Q: What does DFT (PBEsol) give for B2 NiMn (Pm-3m)?
A: The crystallographic density D<sub>x</sub> is 8.002 g/cm3, the mean NN distance is 2.483 angstrom, the unit-cell edge length a is 2.868 angstrom and the avg. NN distance at the Mn site (8 neighbors) is 2.483 angstrom.
In experiments on it, a = 2.98 Å (diffraction).